Crystal	Space group	System	Theory	Computed Eg^dir [eV]	experimental value
orthorhombic F3 N1 S1	Pnma, orthorhombic	at 2 GPa	DD-PBE0	9.261	-
triclinic C18H10Cl2O2S2	P-1, triclinic	at 1 GPa	r2SCAN50	4.306	C18H10Cl2O2S2 (P-1) at ambient pressure: optical gap 2.08 eV (295 K, optical spectroscopy)